At the MS2 level, trigonal Sn2ZrS2Se4 (P3m1) (remark: doubtful: it includes the strain energy of another functional's geometry) shows a formation energy of -0.81 eV per atom.

Measurements on CoSi (P213) find a highest zone-centre phonon of 423.4 cm⁻¹ (B20 cubic, single crystal, 40 K, inelastic neutron scattering). According to GFN1-xTB (tight binding), B20 CoSi (P2_13) (remark: without LO-TO splitting) has a highest zone-center phonon of 411 cm⁻¹.

At the MGGAC level, rhombohedral TlPF6 (R-3m) shows a theoretical smallest direct gap of 6.578 eV.

At the evGW@r2SCAN level, orthorhombic Sc2RbCl7 (Cmmm) (-3% (001) biaxial strain) shows a theoretical smallest direct gap of 6.375 eV.

According to HSE06, Cd2GeO4 (C2/m) has a mean distance from the Ge site to its 6 nearest neighbours of 1.943 Å.

At the HSE12 level, kotulskite (PdTe) (+2.4% uniaxial strain parallel to [1-100]) (remark: doubtful) shows a mean Fermi velocity of 7.214 10⁵ m/s.

At the WC level, tetragonal Al2PtNb (P4/mmm) (+1.5% uniaxial strain parallel to [001]) shows a density of states within about 0.2 eV of the Fermi level of 0.465 states/eV per atom, a mean Fermi velocity of 4.275 10⁵ m/s and a uniaxial stress, positive in tension of 0.500 GPa.

According to MACE-MPA-0+D3(BJ) (machine-learned potential), trigonal PtKO6I (P312) (+1.5% biaxial strain parallel to (11-20), zero out-of-plane strain) has an energy relative to the unstrained cell of 2.552 meV/atom and a mean in-plane stress, positive in tension of 1.679 GPa.

At the r2SCAN level, hexagonal Cu5Si (P-62m) (-3% uniaxial strain parallel to [11-20]) shows a density of states within about 0.2 eV of the Fermi level of 0.278 states/eV per atom, an energy relative to the unstrained cell of 3.431 meV/atom and a uniaxial stress, positive in tension of -2.844 GPa.

According to LDA, cubic AuBa2P (Fm-3m) has a volume of 28.4 Å³ per atom.

At the LDA level, Rb2PdTeSe (Imm2) shows a formation energy of -0.86 eV per atom.

According to r2SCAN+rVV10, monoclinic Ag2K2Rb2AsP (Pm) has a formation energy of -0.45 eV per atom.

According to PBEsol, orthorhombic AlTiCo10 (Imm2) has a volume of 10.8 Å³ per atom.

According to HISS, AuCd2InS4 (I-42m) has a volume of 24.4 Å³ per atom.

According to PBEsol, orthorhombic Fe2RuIrSr2Si4 (C222) has a magnetic moment of 0.04 μB per atom.

According to PBEsol+DMFT, orthorhombic Al3AgTi2 (Cmmm) (+0.75% (010) biaxial strain) has a largest lasting moment of a d shell in the paramagnet of 0.192 μB, a largest instantaneous moment of a d shell of 1.662 μB and a mass enhancement of the quasiparticles of 1.191.

When unstrained Cu2O (Pn-3m) is measured, the band gap is 2.17 eV (0 K, direct). At the vdW-DF3-opt1 level, cubic Cu2O (Pn-3m) (+3% biaxial strain parallel to (110), zero out-of-plane strain) shows a theoretical smallest direct gap of 0.444 eV.

According to N12-SX, rhombohedral Ge4SF6 (R3) (under 4.5 GPa) has a theoretical band gap of 3.76 eV.

According to PET-MAD-S 1.6 (machine-learned potential), zinc-blende SiGe (F-43m) (+3.6% shear strain between [001] and [110]) has a lowest optical phonon at the zone centre (negative if imaginary) of 406.4 cm⁻¹, a mean lattice thermal conductivity at 300 K of 124.6 W/(m K) and a mean lattice thermal conductivity at 300 K with a single isotope of each element of 181.1 W/(m K).

According to vdW-DF-cx, monoclinic Au2GeS3 (Cc) (remark: doubtful: the gap is so narrow that the bands may be inverted) has a hole mass (harmonic mean over directions) of 0.377 m_e.

At the LDA level, orthorhombic Al4GaP2As3 (Imm2) shows a formation energy of -0.51 eV per atom.

According to rev-vdW-DF2, Ag3Cu (P4/mmm) has a volume of 15.8 Å³ per atom.

At the r2SCAN level, rhombohedral MgBaS2O8 (R-3) (-1.2% (10-10) biaxial strain) shows an energy relative to the unstrained cell of 1.311 meV/atom and a mean in-plane stress, positive in tension of -1.402 GPa.

According to MACE-MPA-0 (machine-learned potential), tetragonal AuMnSc2C (P4/mmm) (under 4 GPa) (remark: not the ground state; without LO-TO splitting) has a highest zone-center phonon of 600 cm⁻¹.

At the BEEF-vdW level, Ni6InSn5 (R32) shows a density of states within about 0.4 eV of the Fermi level of 0.551 states/eV per atom.

According to r2SCAN, Y2CdCu (P4/mmm) has a formation energy of -0.27 eV per atom.

At the PBEsol level, tetragonal SnCd4S5 (I4/mmm) shows a bulk modulus of 77 GPa.

At the PBEsol level, Zr3Ir2PdAl3 (P-62m) shows a density of 9.131 g/cm³, a mean distance to the nearest neighbour of 2.656 Å, a lattice constant a of 7.186 Å, a lattice constant c of 3.438 Å and a mean distance from the Ir site to its 9 nearest neighbours of 2.748 Å.

At the HSE06 level, MgZn4HgSe4Te2 (Cm) shows a theoretical band gap of 1.74 eV.

At the vdW-DF2 level, VTi3 (Fm-3m) (remark: doubtful) shows a magnetic moment of 0.03 μB per atom.

At the r2SCAN+D3(BJ) level, orthorhombic InSbSe3 (Cmc2_1) (+3% uniaxial strain parallel to [100]) shows a longest distance from Se to its first shell of neighbours of 3.070 Å and a mean transverse strain of -1.261 %.

At the PBEsol level, rhombohedral YBa2SbO6 (R-3) shows an electron effective mass of 0.41 electron masses.